Computed values

Task: estimate the PBEsol result for cadmium telluride (CdTe) (at 4 GPa).
Answer: lattice constant a 6.322 Å, density 6.309 g/cm³, mean distance to the nearest neighbour 2.737 Å, shortest distance from Cd to its first shell of neighbours 2.737 Å, longest distance from Cd to its first shell of neighbours 2.737 Å and change in volume -7.671 %
As measured, CdTe (F-43m) at ambient pressure has a density of 5.85 g/cm³ (300 K). As measured, CdTe (cubic, F-43m) at ambient pressure has a = 6.481 Å.

Q: What does GW (G0W0 from PBEsol) give for CaMg2P2 [P-3m1, no. 164]?
A: The calculated band gap is 2.3 eV.

Task: estimate the r2SCAN result for Ge2SiC [P-4m2, no. 115] (-3% uniaxial strain along [001], other dimensions held).
Answer: density of states within about 0.2 eV of the Fermi level 0.038 states/eV per atom, energy relative to the unstrained cell 10.70 meV/atom and uniaxial stress, positive in tension -6.908 GPa

Task: estimate the PBEsol result for TiInN2 [P4/mmm, no. 123].
Answer: transverse speed of sound in a polycrystal 3.894 km/s and elastic Debye temperature 579.2 K

Q: What does MACE-MPA-0 (machine-learned potential) give for NaZnN [F-43m, no. 216] (remark: without LO-TO splitting)?
A: The highest zone-center phonon frequency is 368 cm⁻¹.

Q: What does r2SCAN give for fluorite-type PtSn2 (+3% uniaxial strain along [111])?
A: The volume is 23 Å³ per atom.
When unstrained PtSn2 (Fm-3m) is measured, the volume is 22.25 Å³/atom (diffraction).

Task: estimate the PBEsol result for L10 AuCu [P4/mmm].
Answer: volume 14 Å³ per atom
In the lab, AuCu (P4/mmm) shows a volume of 14.39 Å³/atom (diffraction).

Q: What does PBEsol give for alpha-zinc thioaluminate?
A: The mean electron effective mass is 0.41 electron masses.

Q: What does LDA give for 2H-zinc sulfide?
A: The hole mass (harmonic mean over directions) is 0.432 m_e.
In experiments on it, the hole mass is 1.4 m_e (along c, top).

Task: estimate the PBE result for CsCl-type MgRh [Pm-3m, no. 221] (remark: doubtful).
Answer: density of states within about 0.2 eV of the Fermi level 0.643 states/eV per atom and mean Fermi velocity 5.713 10⁵ m/s

Task: estimate the PET-OMat-S (machine-learned potential) result for breithauptite (nickel antimonide) [P6_3/mmc, no. 194] (at 15 GPa).
Answer: lowest optical phonon at the zone centre (negative if imaginary) 162.2 cm⁻¹

Q: What does PBEsol give for CuAu-ordered Ga2PAs (+2.25% biaxial strain in the (001) plane)?
A: The calculated band gap is 0.7 eV.
Experimentally, unstrained Ga2PAs (alloy, F-43m) has a band gap of 2.0 eV (300 K).